Calculated properties

| Formula | Space group | System | measured | Functional | Result |
|---|---|---|---|---|---|
| ordered Pb3Hg0.5Zn0.5Se4 | P2/m | (001) biaxial strain, ε = -1.2% | - | GFN1-xTB (tight binding) | V/N 24.8 A^3/atom |
| ordered CuS0.5Se0.5 | P3m1 | - | - | DFT (PBE) | electronic density of states near the Fermi level (within about 0.2 eV) 0.805 states/eV per atom; mean Fermi velocity ⟨v_F⟩ 4.111 10⁵ m/s |
| TaNbCo3Cu3 | P-6m2 | - | - | MACE-MPA-0 (machine-learned potential) | V/N 12.6 A^3/atom |
| Ge2SbBiS5 | P3m1 | - | - | rev-vdW-DF2 | density 5.130 g cm⁻³; mean distance to the closest neighbouring atom 2.710 Å; lattice parameter a 3.909 Å; lattice constant c 15.57 Å; average nearest-neighbor distance at the 6-coordinate Bi site 2.846 Å |
| double perovskite Ba2CoMoO6 | - | - | volume = 13.22 Å³/atom (diffraction) | vdW-DF2 | V/N 14.3 A^3/atom |
| tellurium | Pm-3m | - | - | revTPSS | electronic density of states near the Fermi level (within about 0.2 eV) 0.547 states/eV per atom; mean Fermi velocity ⟨v_F⟩ 16.24 10⁵ m/s |
| CoWP | Pnma | +3.6% shear deformation between [010] and [001] | - | DFT (LDA) | electronic density of states near the Fermi level (within about 0.4 eV) 0.612 states/eV per atom |
| ordered Ga0.5Al0.5As0.75Sb0.25 | Pm | - | - | MACE-MPA-0 (machine-learned potential) | Debye temperature derived from elastic moduli 295.3 K |
| Al2InN3 | Immm | - | - | DFT (PBE) | lowest q = 0 optical phonon frequency ν_opt (minus sign if imaginary) -99.86 cm-1 |
| SnMoS4 | P-6m2 | in the TiMoS4 lattice | - | optB88-vdW | electronic density of states near the Fermi level (within about 0.2 eV) 0.165 states/eV per atom |
| SrBiO2F | - | two-dimensional crystal | - | DFT (LDA) | CBM depth below vacuum 3.65 eV |
| Ga4As2N3Sb3 | Cm | - | - | PET-MAD-S 1.6 (machine-learned potential) | V/N 20.0 A^3/atom |